Formula & Space group & System & Method & Remark & Result & expt. \\
\hline
hexagonal moly disilicide & - & (0001) in-plane biaxial strain of +3%, no out-of-plane cell relaxation & GGA-PBEsol & doubtful: the gap is so narrow that the bands may be crossed or inverted & calculated band gap 0.06 eV & - \\
InGaTeSe & P2/m & under 3 GPa pressure & r²SCAN & - & lattice constant a 6.996 Å; lattice constant b 4.159 Å; lattice constant c 10.03 Å; density 6.678 g/cm³; mean distance to the nearest neighbour 2.843 Å; shortest distance from Se to its first shell of neighbours 2.813 Å & - \\
B2 MgAg & Pm-3m & at 4 GPa & PBEsol+D3(BJ) & - & volume 16.0 Å³/atom & MgAg (Pm-3m) at ambient pressure: volume = 18.00 Å³/atom (diffraction) \\
Sn2GeSiO8 & Pmmm & +2% biaxial strain in the (100) plane & r²SCAN & - & longest distance from Si to its first shell of neighbours 1.997 Å; strain normal to the (100) plane -1.286 % & - \\
Zr2TiGeO8 & Cm & -3.6% biaxial strain in the (010) plane, other dimensions held & r²SCAN & doubtful & hole mass (harmonic mean over directions) 1.697 m_e; energy relative to the unstrained cell 49.55 meV/atom & - \\
SnS & - & sheet & GGA-PBE & - & calculated smallest direct gap 1.607 eV & - \\
PbSnI$_4$ & - & 2D form & HSE & - & ionization potential 6.60 eV & - \\
HfNbC$_2$ & P4/mmm & biaxially strained by +1.6% in the (100) plane & GGA-PBEsol & - & volume 11.9 Å³/atom & - \\
pyrochlore Pb2Ta2O7 & Fd-3m & at 6 GPa & GGA-PBE & doubtful & hole mass (harmonic mean over directions) 2.019 m_e & - \\
o-Ni$_4$B$_3$ & - & biaxially strained by +1.6% in the (010) plane & PET-OMAD-S (machine-learned potential) & - & volume 8.2 Å³/atom & unstrained Ni4B3 (Pnma): volume = 8.36 Å³/atom (diffraction) \\
V$_3$Se$_4$ & C2/m & biaxially strained by +2% in the (001) plane & GGA-PBE & - & calculated band gap 0.00 eV & - \\
WSi2C3 & Imm2 & - & GGA-PBE & - & density 6.699 g/cm³; mean distance to the nearest neighbour 1.916 Å; lattice constant a 3.058 Å; lattice constant b 9.635 Å; lattice constant c 4.645 Å; mean distance from the W site to its 4 nearest neighbours 2.078 Å & - \\
AlB3N4 & Imm2 & at 6 GPa & GGA-PBE & - & calculated smallest direct gap 2.394 eV & - \\
NbMoN$_2$ & R$\bar{3}$m & - & r²SCAN & - & volume 10.4 Å³/atom & - \\
Zr$_2$Ni$_2$In & P4/mbm & - & BLYP & - & density of states within about 0.2 eV of the Fermi level 0.675 states/eV per atom & - \\
GeSb$_2$S$_4$ & - & 2D form & r²SCAN+rVV10 & - & formation energy -0.23 eV/atom & - \\
FePt$_3$ & P4/mmm & - & MACE-MPA-0 (machine-learned potential) & - & volume 15.0 Å³/atom & FePt3 (Pm-3m): volume = 14.42 Å³/atom (diffraction) \\
HgZnS$_2$ & Cm & (001) in-plane biaxial strain of +1.6%, no out-of-plane cell relaxation & GLLB-SC & - & hole mass (harmonic mean over directions) 0.285 m_e & - \\
hexagonal InGaO$_3$ & - & +0.5% axial strain in the [0001] direction & GGA-PBEsol & - & lowest optical phonon at the zone centre (negative if imaginary) 81.85 cm⁻¹; mean electronic relative permittivity 4.557; long-wavelength refractive index (mean over directions) 2.135 & - \\
rock-salt barium monoxide & - & under 2 GPa pressure & r²SCAN & - & hole mass (harmonic mean over directions) 1.001 m_e & - \\
Al$_6$Se$_7$ & P2$_1$/m & - & GGA-PBEsol & - & volume 20.6 Å³/atom & - \\
geikielite (magnesium metatitanate) & R$\bar{3}$ & biaxially strained by -1% in the (0001) plane & GLLB-SC & - & calculated smallest direct gap 5.944 eV & unstrained MgTiO3 (geikielite, R-3): band gap = 3.7 eV \\
MnRuCo$_2$Pt$_2$Ni$_2$ & P4/mmm & biaxially strained by -2.4% in the (001) plane & GGA-PBE & - & lattice constant a 3.689 Å; lattice constant c 14.85 Å; density 12.85 g/cm³; mean distance to the nearest neighbour 2.532 Å; shortest distance from Ru to its first shell of neighbours 2.467 Å; longest distance from Ru to its first shell of neighbours 2.761 Å & - \\
Hf3TiO8 & P-42m & on the lattice of Hf3ZrO8 & B3LYP & - & calculated smallest direct gap 5.378 eV & - \\
ScHf$_2$Nb & Pmm2 & biaxially strained by -0.75% in the (001) plane & GGA-PBE & - & density of states within about 0.2 eV of the Fermi level 0.952 states/eV per atom; mean Fermi velocity 2.876 10⁵ m/s; energy relative to the unstrained cell 1.479 meV/atom; mean in-plane stress, positive in tension -1.281 GPa & - \\
WMo2Si6 & C222 & - & r²SCAN & doubtful: the gap is so narrow that the bands may be crossed or inverted & calculated band gap 0.04 eV & - \\
La4Y2O9 & C2/m & -0.75% biaxial strain in the (001) plane & r²SCAN & - & electron effective mass 1.25 m_e & - \\
MgRuO$_3$ & R$\bar{3}$ & - & GGA-PBE & - & formation energy -1.62 eV/atom & - \\
LiCaIn2 & F-43m & - & DFT-LDA & - & density of states within about 0.2 eV of the Fermi level 0.556 states/eV per atom; mean Fermi velocity 5.785 10⁵ m/s & - \\
VNbC$_2$ & R$\bar{3}$m & - & GGA-PBEsol & - & volume 9.9 Å³/atom & - \\
cubic perovskite KMgF3 & Pm-3m & +1.2% biaxial strain in the (001) plane & GGA-PBE & - & static dielectric constant 7.3 & unstrained KMgF3 (Pm-3m): static permittivity = 5.39 (single crystal, infrared reflectivity at room temperature) \\
Au$_3$Cd & Pm$\bar{3}$m & under 6 GPa pressure & GGA-PBE & - & lowest optical phonon at the zone centre (negative if imaginary) 76.66 cm⁻¹ & - \\